Simulation summary

Q: What does PBEsol give for TaTi3C2Si2 (#25) (under 6 GPa)?
A: The cell volume per atom is 13.1 Å3/atom.

Task: estimate the PBEsol result for strontium tin hafnium oxide (Sr3SnHf2O9) (#123) (under 1.5 GPa).
Answer: cell volume per atom 13.6 Å3/atom

Q: What does LAK give for CoCu intermetallic (#187) (under 2 GPa)?
A: The electronic density of states near the Fermi level (within about 0.2 eV) is 0.441 states/eV per atom, the mean magnitude of the group velocity on the Fermi surface is 5.691 10⁵ m/s, the spin polarization P close to the Fermi level is -40.60 % and the largest single-site spin moment (m_max) is 1.940 μ_B.

Q: What does HSE06+BSE give for MgHF (#109)?
A: The electron–hole binding energy of the lowest direct excitonic state is 0.976 eV, the energy of the lowest optically active exciton is 5.474 eV and the n_BSE(589 nm) is 1.751.

Task: estimate the DSH result for PbMnWO6 (P312) (on the lattice of BaMnWO6).
Answer: net magnetic moment μ 0.33 μB/atom

Task: estimate the ωB97X result for c-titanium(IV) sulfide (uniaxially strained by -0.8% along [001]).
Answer: theoretical minimum direct band gap 4.232 eV

Task: estimate the PBEsol result for Nb3Ru6AlAg2 intermetallic (#71).
Answer: B0 240 GPa

When EuB6 (Pm-3m) is measured, the C11 is 415 GPa (single crystal, 200 K, ultrasonic), the C12 is 42 GPa (single crystal, 200 K, ultrasonic) and the C44 is 60 GPa (single crystal, 200 K, ultrasonic).
Q: What does PET-OMat-S (machine-learned potential) give for europium hexaboride (#221)?
A: The G_VRH is 86.81 GPa, the VRH-averaged elastic modulus E is 217.5 GPa, the elastic modulus C11 is 410.9 GPa, the elastic modulus C12 is 14.55 GPa, the elastic modulus C44 is 46.20 GPa and the ν_VRH is 0.253.

Q: What does vdW-DF give for HfZnBi intermetallic (#139)?
A: The electronic density of states near the Fermi level (within about 0.2 eV) is 0.454 states/eV per atom.

Q: What does r2SCAN give for Nb8Ti intermetallic (#139) (-2.4% equibiaxial strain in (100))?
A: The electronic density of states near the Fermi level (within about 0.2 eV) is 1.457 states/eV per atom, the ΔE vs. the undeformed cell is 16.00 meV per atom and the direction-averaged in-plane stress σip (positive for tension) is -6.060 GPa.

Task: estimate the BEEF-vdW result for Ni2AgAl4 intermetallic (#160).
Answer: theoretical band-gap energy 0.00 eV

Task: estimate the EAM (force field) result for Fe5Pt6Ni intermetallic (#65).
Answer: cell volume per atom 12.8 Å3/atom

Task: estimate the rev-vdW-DF2 result for ordered In0.125Ga0.875Se0.625S0.375 (#156) (under 1.5 GPa).
Answer: conduction-band effective mass 0.13 m0

Task: estimate the r²SCAN+rVV10 result for platinum cobalt silicide (Pt2Co3Si4) (#156).
Answer: cell volume per atom 13.5 Å3/atom

Task: estimate the HSE06 result for Hf9Ni11 intermetallic (#87) (under 6 GPa).
Answer: electronic density of states near the Fermi level (within about 0.4 eV) 0.420 states/eV per atom

Task: estimate the HSE06+D3 result for ordered In0.625Ga0.375Te0.5Se0.5 (#156) (under 4 GPa).
Answer: unit cell dimension a 3.953 Å, c-axis length 32.48 Å, ρ_calc 6.080 g/cm³, average nearest-neighbor distance 2.607 Å, smallest first-neighbour distance of indium 2.569 Å and longest In–neighbour distance in the first coordination sphere 2.751 Å

Task: estimate the HSE06 result for mercury bismuth oxide (HgBi2O4) (#12) (remark: doubtful).
Answer: conduction-band effective mass 0.89 m0

Task: estimate the HSE06 result for Cd3S2Te (#8) (+1.5% equibiaxial strain in (001)).
Answer: longest S–neighbour distance in the first coordination sphere 2.653 Å and out-of-plane strain ε⊥ for the (001) orientation -1.212 %

Task: estimate the LDA result for bismuth selenide iodide (#11) (-0.5% equibiaxial strain in (100)).
Answer: conduction-band effective mass 0.22 m0

Q: What does PBEsol give for TiWAl6 (C2/m)?
A: The formation energy is -0.29 eV per atom.

Measurements on Ba2IrO4 (I4/mmm) find an ordered moment of 0.34 μB (for Ir, muon spin rotation).
Task: estimate the HSE06 result for barium iridium oxide (Ba2IrO4) (#10).
Answer: largest single-site spin moment (m_max) 0.528 μ_B

Task: estimate the HSE06 result for hafnium vanadium oxide (HfV3O6) (#148) (-2.4% equibiaxial strain in (0001)).
Answer: theoretical minimum direct band gap 2.519 eV, ΔE vs. the undeformed cell 12.84 meV per atom and direction-averaged in-plane stress σip (positive for tension) -7.156 GPa

Q: What does PBEsol give for InGaPAs (Pmm2)?
A: The cell volume per atom is 24.0 Å3/atom.

Task: estimate the BEEF-vdW result for TaCo4Cu intermetallic (#216) (+3% equibiaxial strain in (001)) (remark: doubtful).
Answer: net magnetic moment μ 0.54 μB/atom